Calculated properties

| Compound | Space group | System | Functional | Remark | Result | measured |
|---|---|---|---|---|---|---|
| Cu2ZnNiO4 | P4122 | - | r2SCAN+U | - | volume 10 Å³/atom | - |
| YZr2Ni3InBi2 | Imm2, #44 | - | r2SCAN+rVV10 | - | shear modulus 65 GPa; Young's modulus 164 GPa | - |
| ScZrN | P-6m2, #187 | - | r2SCAN+rVV10 | - | K0 127 GPa | - |
| Sr3LaTi4N8 | Cmm2 | - | r²SCAN | - | ΔHf -1.6 eV atom⁻¹ | - |
| Na2PtH4 | I4/mmm | - | PBE0 | - | volume 13 Å³/atom | volume = 13.49 Å³/atom (diffraction) |
| TlRhSe2 (0001) surface | R-3m, #166 | another cut | r²SCAN | - | surface energy σ 0.4 J/m² | - |
| Hf5AuBi2 | Cmcm | - | Meep, on r2SCAN | - | contrast of the reticle's dense line/space pattern 93.2 %; mask-induced best-focus difference between two pitches 6.8 nm | - |
| KVO2 | C2/m, #12 | temperature: 300 | HSE | without scattering by spins | lattice thermal conductivity along the most conductive direction at 300 K from the Boltzmann transport equation with HSE06 9.96 W m⁻¹ K⁻¹; κL,avg (300 K, isotopically pure, BTE, HSE06) 8.61 W m⁻¹ K⁻¹; κph(300 K) along a from HSE06 Boltzmann transport calculations 8.95 W m⁻¹ K⁻¹; b-axis lattice thermal conductivity at 300 K (HSE06, phonon BTE) 9.96 W m⁻¹ K⁻¹; lattice part of the thermal conductivity parallel to c at 300 K (Boltzmann transport theory, HSE06 hybrid DFT) 6.96 W m⁻¹ K⁻¹ | - |
| Zr6C2ON2 | C2/m, #12 | - | r²SCAN | - | ΔHf -1.7 eV atom⁻¹ | - |
| GeB2O5 | C2 | - | HSE | - | volume 10 Å³/atom | - |
| Cs3VTe4 | P213, #198 | - | r2SCAN+rVV10 | - | volume 45 Å³/atom | - |
| AgMg2AlSe4 | I-42m | - | Boltzmann equation in r2SCAN+rVV10 | - | wave-like tunneling fraction of the lattice thermal conductivity at 300 K from r2SCAN with van der Waals corrections 4.00 %; κL anisotropy (max/min) at 300 K from the r²SCAN phonon BTE 1.06; minimum principal component of κph(300 K) from the BTE at the r²SCAN level 2.50 W m⁻¹ K⁻¹; average frequency-normalised phonon broadening at 300 K from r2SCAN including dispersion interactions 2.0 %; orientation-averaged phonon thermal conductivity at 300 K from r²SCAN Boltzmann transport calculations 2.60 W m⁻¹ K⁻¹ | - |
| V4CN3 | P-6m2, #187 | - | r²SCAN | the magnetic order is undecided | total magnetic moment per atom 0.1 μB per atom | - |
| chalcopyrite silver gallium telluride | - | temperature: 300 | Boltzmann equation in PET-MAD, on a structure that the potential relaxed and DFT didn't | - | proportion of lattice thermal conductivity due to interband phonon tunnelling at 300 K (Boltzmann transport, machine-learned interatomic potential) 3.40 %; proportion of heat-carrying phonon scattering due to 4-phonon interactions at 300 K (Peierls-Boltzmann equation, machine-learning force field) 20.9 %; phonon mean-free-path at a normalised accumulated thermal conductivity of 0.5 at 300 K (Peierls–Boltzmann equation, ML interatomic potential) 99.1 nm; lattice contribution to the a-axis thermal conductivity at 300 K (MLFF + BTE) 2.42 W m⁻¹ K⁻¹; κph,b (300 K, MLIP + BTE) 2.42 W m⁻¹ K⁻¹; phonon thermal conductivity along the c axis at 300 K from the BTE with an ML potential 2.33 W m⁻¹ K⁻¹ | thermal conductivity = 1 W/(m K) (chalcopyrite, 300 K) |
| Cs2Tl2PdSn2Te9 | P4/mbm | - | r2SCAN+rVV10 | - | lattice contribution to the thermal conductivity along a at 300 K (Boltzmann transport, r2SCAN functional) 0.27 W m⁻¹ K⁻¹; component of the lattice thermal conductivity tensor along b at 300 K (DFT-r2SCAN, BTE) 0.27 W m⁻¹ K⁻¹; κL along c at 300 K (r2SCAN-BTE) 0.36 W m⁻¹ K⁻¹; Λ50 at 300 K (phonon BTE, r2SCAN) 8.1 nm; κL (avg., isotopically pure, 300 K, r2SCAN-BTE) 0.30 W m⁻¹ K⁻¹; 4ph scattering rate Γ_4ph normalised by the total rate for heat-carrying modes at 300 K (BTE with r2SCAN force constants) 24.3 % | - |
| NiAs-type nickel(II) telluride | - | - | r²SCAN | - | shear modulus 34 GPa; Young's modulus 85 GPa | - |
| Sc2S | P-3m1, #164 | - | r²SCAN | - | D_calc 3.26 g/cm^3; ΔE vs. competing phases 17 meV per atom; cohesive energy 5.06 eV atom⁻¹; D(EF) 0.56 per eV per atom | - |
| Zn2GaGeI3 | Pmm2 | (010) surface | r²SCAN | - | surface energy σ 0.2 J/m² | - |
| LiIrMo3O8 | P63mc, #186 | - | r2SCAN+U | - | ΔHf -1.8 eV atom⁻¹ | - |
| AlSb2O6 | P42/mnm, #136 | - | r2SCAN, from the optical spectrum | - | Drude plasma energy ħω_p 2.75 eV | - |
| LaAlO3 (LAO) | Imma, #74 | (001) face | r²SCAN | - | surface energy σ 1.7 J/m² | - |
| Ra2PbTiO6 | P4mm | - | r²SCAN | - | calculated band gap 1.2 eV | - |
| W2SeS3 | P-6m2, #187 | - | r2SCAN+D4 | - | ΔHf -0.8 eV atom⁻¹ | - |
| TlCuHfS3 | Pnma, #62 | - | phonons at Γ and the response to a field (r2SCAN) | - | relative permittivity εr (static, AMSET input) 23.1; effective polar-mode energy Epo 21 meV | - |